1. intermetallic Hf2Zr3Zn (P4/mmm, tetragonal): DFT (LDA) computed band gap 0.0 eV
2. CrPb2 (I4/mmm): hybrid DFT (HSE06) (remark: not the ground state; doubtful: it relaxed to a cell whose proportions differ from the given one's by over 8%) computed band gap 0.0 eV
3. LiRhSe2 (lithium rhodium selenide) (P-3m1, trigonal): DFT (PBEsol) computed band gap 0.4 eV
4. Ta3Mo3Al2C4 (tantalum molybdenum aluminum carbide) (P-3m1, trigonal): hybrid DFT (HSE06) computed band gap 0.0 eV
5. W3MoAl2C2 (tungsten molybdenum aluminum carbide) (P3m1, trigonal): HSE03 computed band gap 0.0 eV
6. Ge4As7N (R3), on the lattice of Si4As7N: hybrid DFT (HSE06) computed band gap 0.0 eV
7. BaSrAuAs (barium strontium gold arsenide) (F-43m, cubic): hybrid DFT (HSE06) computed band gap 0.9 eV
8. SrMg2Si2 (I4/mmm): DFT (LDA) computed band gap 0.0 eV
9. BaCu2HfS4 (barium copper hafnium sulfide) (I222, orthorhombic), [100] axis strained by +2.4%, remaining dimensions unchanged: GW (G₀W₀@r²SCAN) computed band gap 2.2 eV
10. AuAlS2 (gold aluminum sulfide) (C2/c, monoclinic), +1.5% equibiaxial strain in (001): evGW0@PBEsol computed band gap 1.4 eV
11. Ta2O5 (tantalum pentoxide) (C2/m, monoclinic), at 3 GPa: HLE17 computed band gap 2.3 eV [experiment: Ta2O5 (phase not stated): band gap 4.0 eV (n-type)]
12. Tl3Cd2Cl7 (I4/mmm): HISS+SOC computed band gap 4.3 eV
13. alpha-zinc diphosphide, under uniaxial strain of -0.75% in the [001] direction: DFT (LDA) computed band gap 1.3 eV [experiment: ZnP2 (P43212): band gap 2.22 eV (roughly, an indirect gap, at 4.2 K, by optical absorption, on a single crystal)]
14. CaMg2NAs (P4/mmm, tetragonal), fixed CaMg2NSb cell: hybrid DFT (HSE06) computed band gap 0.5 eV
15. In5GaAs2Sb4 (P3m1): SG4 computed band gap 0.0 eV
16. Ca6ZrSe8 (Fm-3m), -2.25% biaxial strain in the (001) plane, other dimensions held: DD-r²SCANH computed band gap 3.0 eV
17. intermetallic BaPt2Sn2 (I4/mmm, tetragonal): DFT (r2SCAN) computed band gap 0.0 eV
18. GaAl2BP4 (Pmm2, orthorhombic), at 3 GPa: DFT (LDA) computed band gap 0.8 eV
19. TiCoNiZn (F222): hybrid DFT (HSE06) computed band gap 0.0 eV
20. BaSrCaFeO6 (F-43m, cubic): optB88-vdW+SOC computed band gap 0.0 eV
21. Al7As2Sb5 (R3m): DFT (r2SCAN) computed band gap 0.8 eV
22. TeO3 (tellurium trioxide) (Pnma, orthorhombic): hybrid DFT (HSE06) computed band gap 2.9 eV [experiment: TeO3 (VF3-type rhombohedral (phase I, beta-TeO3), R-3c): band gap 3.25 eV (powder)]
23. C3BrN (P21/m), at 1 GPa: HSE06+D3 computed band gap 4.7 eV
24. CsCl-type CsI (Pm-3m), at 0.5 GPa: r²SCAN0 computed band gap 6.0 eV [experiment: CsI (Pm-3m): band gap 6.14 eV (at 9 K, by three-photon spectroscopy, on a single crystal)]